Simulation summary

## AlB2-type CrB₂
HSE results
remark: doubtful: it includes the strain energy of another functional's geometry
formation energy: -0.23 eV atom⁻¹
experimental value: formation enthalpy -30 kcal/mol (hexagonal)

## Ti4TeSSe6 (Pm)
r²SCAN+D3(BJ) results
formation energy: -1.27 eV atom⁻¹

## Cu₃Ti₂ (I4/mmm)
r²SCAN results
remark: doubtful: it includes the strain energy of another functional's geometry
formation energy: -0.09 eV atom⁻¹
experimental value: formation enthalpy -46.8 kJ/mol (calorimetry)

## NiRhSrSb₂ (P4/nmm)
GGA-PBEsol results
formation energy: -0.65 eV atom⁻¹